First-principles data

- V3SeI7 (space group P3m1, No. 156): HSE06 hybrid DFT calculated Eg 1.10 eV
- Ba2SrGa2Al2 (space group Immm, No. 71): r2SCAN meta-GGA volume 32.4 Å³ per atom
- ScRh4Al3 (space group Im-3m, No. 229): r2SCAN meta-GGA crystallographic density Dx 7.98 g/cc, energy above the convex hull of competing phases 17 meV atom⁻¹, cohesion energy 5.72 eV/atom, DOS at EF 0.22 per eV per atom
- CsNbI6 (space group C2/c, No. 15), gap: HSE06, wavelength: 589, thickness: 500: r2SCAN+rVV10 with independent particles and HSE06's gap, at long wavelengths long-wavelength refractive index (IPA) 2.86, independent-particle birefringence Δn in the long-wavelength limit 0.242
- MoMn2FeAs2 (space group P-4m2, No. 115): r2SCAN meta-GGA ΔHf -0.24 eV/atom
- Cu2SnCl6 (space group R-3, No. 148): HSE06 hybrid DFT volume 27.4 Å³ per atom
- Cs2NaInF6 (space group Fm-3m, No. 225): r2SCAN+rVV10 volume 17.1 Å³ per atom [experimental value: volume = 17.65 Å³/atom (diffraction)]
- Be(CN)2 (space group P-43m, No. 215): r2SCAN meta-GGA ΔHf -0.14 eV/atom